{"compound": "AgTeS", "space_group": "P213", "method": "DFT (r2SCAN)", "volume [Å³ per atom]": 24.1}
{"compound": "Y2NH2", "space_group": "P-3m1, No. 164", "method": "DFT (PBE)", "volume [Å³ per atom]": 12.8}
{"compound": "CsNaHfF6", "space_group": "P6_3mc, No. 186", "method": "r2SCAN+rVV10", "volume [Å³ per atom]": 19.6}
{"compound": "LiMgCd3P3", "space_group": "Cm, No. 8", "method": "r2SCANh", "volume [Å³ per atom]": 21.2}
{"compound": "MgRh2P", "space_group": "Fm-3m, No. 225", "method": "DFT (r2SCAN)", "volume [Å³ per atom]": 13.4}
{"compound": "Mg7Hg4", "space_group": "Ibam, No. 72", "method": "DFT (r2SCAN)", "volume [Å³ per atom]": 21.6}
{"compound": "CaAuIn2", "space_group": "Cmcm, No. 63", "method": "DFT (r2SCAN)", "volume [Å³ per atom]": 23.7, "experimental value": "volume = 23.29 Å³/atom (diffraction)"}
{"compound": "sodium hexafluoroscandate", "space_group": "Fm-3m, No. 225", "method": "r2SCAN+rVV10", "volume [Å³ per atom]": 14.0, "experimental value": "Na3ScF6 (P21/c): volume = 13.20 Å³/atom (diffraction)"}
{"compound": "YRuSi", "space_group": "Pnma, No. 62", "method": "DFT (r2SCAN)", "volume [Å³ per atom]": 17.9}
{"compound": "La2Cu", "space_group": "P6_3/mmc, No. 194", "method": "DFT (PBEsol)", "volume [Å³ per atom]": 29.6}
{"compound": "magnesium hydroxide chloride", "space_group": "R3m, No. 160", "method": "DFT (r2SCAN)", "volume [Å³ per atom]": 12.8}
{"compound": "InBO2", "space_group": "P6_3/m, No. 176", "method": "DFT (r2SCAN)", "volume [Å³ per atom]": 22.0}